At the GFN1-xTB (tight binding) level, InGa5P6 (space group P31m) (remark: without LO-TO splitting) shows a top zone-centre optical mode of 347 cm⁻¹.

According to PBEsol, MgCd2ZnO4 (space group P3m1) (remark: without LO-TO splitting) has a top zone-centre optical mode of 571 cm⁻¹.

According to MEAM (force field), MnFe2 (space group Cmcm) (+1.2% biaxial strain in the (100) plane) (remark: without LO-TO splitting) has a top zone-centre optical mode of 238 cm⁻¹.

At the PBEsol level, AgCu3O2 (space group P2) (lattice fixed to that of InCu3O2) (remark: without LO-TO splitting) shows a top zone-centre optical mode of 607 cm⁻¹.

At the HSE06+D3(BJ) level, iron(II) sulfide (FeS) (space group P4/nmm) (uniaxially strained by +2% along [100]) (remark: without LO-TO splitting) shows a top zone-centre optical mode of 464 cm⁻¹.

According to PET-OMAD-S (machine-learned potential), Al5As2Sb3 (space group R-3m) (remark: without LO-TO splitting) has a top zone-centre optical mode of 274 cm⁻¹.

According to HSE06, Hf2Cr3Pt (space group R-3m) (remark: without LO-TO splitting) has a top zone-centre optical mode of 313 cm⁻¹.

According to PBEsol, GeSiC (space group P3m1) (at 9 GPa) (remark: without LO-TO splitting) has a top zone-centre optical mode of 747 cm⁻¹.

At the SevenNet-l3i5 (machine-learned potential) level, LaIn2BiTe4 (space group P2/m) ((001) in-plane biaxial strain of +3.6%) (remark: without LO-TO splitting) shows a top zone-centre optical mode of 105 cm⁻¹.

According to PET-MAD-S 1.6 (machine-learned potential), In2SiS (space group R-3m) (remark: without LO-TO splitting) has a top zone-centre optical mode of 236 cm⁻¹.

At the r²SCAN level, Co4Rh (space group I4/m) (remark: without LO-TO splitting) shows a top zone-centre optical mode of 245 cm⁻¹.

According to MACE-MPA-0 (machine-learned potential), MnCo5As (space group P4/mmm) (remark: without LO-TO splitting) has a top zone-centre optical mode of 256 cm⁻¹.

At the HISS level, Ca3Zn (space group Pm-3m) (remark: without LO-TO splitting) shows a top zone-centre optical mode of 214 cm⁻¹.

According to PET-OMAD-S (machine-learned potential), Sn4ZnSe5 (space group I4) (remark: without LO-TO splitting) has a top zone-centre optical mode of 150 cm⁻¹.

At the PBEsol level, Au2InBS4 (space group I-4) (remark: without LO-TO splitting) shows a top zone-centre optical mode of 589 cm⁻¹.

According to PBEsol, Au2AgSn3In2 (space group P-4m2) (remark: without LO-TO splitting) has a top zone-centre optical mode of 126 cm⁻¹.

According to HSEsol, aluminum antimonide (AlSb) (space group P63/mmc) (biaxially strained by +2% in the (0001) plane, cell otherwise fixed) (remark: without LO-TO splitting) has a top zone-centre optical mode of 298 cm⁻¹. Experimentally, unstrained AlSb (F-43m) has a highest zone-centre phonon of 319 cm⁻¹ (infrared reststrahlen reflectivity).

According to PBEsol+D3(BJ), Cd3ZnS2Te2 (space group R3m) (remark: without LO-TO splitting) has a top zone-centre optical mode of 338 cm⁻¹.

According to HSE06, MgAuZn2 (space group I4/mmm) (remark: without LO-TO splitting) has a top zone-centre optical mode of 261 cm⁻¹.

According to PBEsol, MgLi2SiSe4 (space group Pmn21) (remark: without LO-TO splitting) has a top zone-centre optical mode of 438 cm⁻¹.

According to r²SCAN, 2H-silver aluminate (under +2.25% shear between [11-20] and [0001]) (remark: without LO-TO splitting) has a top zone-centre optical mode of 807 cm⁻¹. Measurements on unstrained AgAlO2 (3-layer polytype, R-3m) find a highest zone-centre phonon of 711 cm⁻¹ (powder, Raman).

At the PBEsol level, Mg2STe (space group P3m1) (at 2 gigapascals) (remark: without LO-TO splitting) shows a top zone-centre optical mode of 364 cm⁻¹.

According to PBEsol, Mg2Zn3Al (space group R-3m) ((0001) in-plane biaxial strain of -1.6%) (remark: without LO-TO splitting) has a top zone-centre optical mode of 340 cm⁻¹.

At the PET-MAD-S 1.6 (machine-learned potential) level, Pt4Si3Ge (space group Pm) (uniaxially strained by -1% along [001]) (remark: without LO-TO splitting) shows a top zone-centre optical mode of 379 cm⁻¹.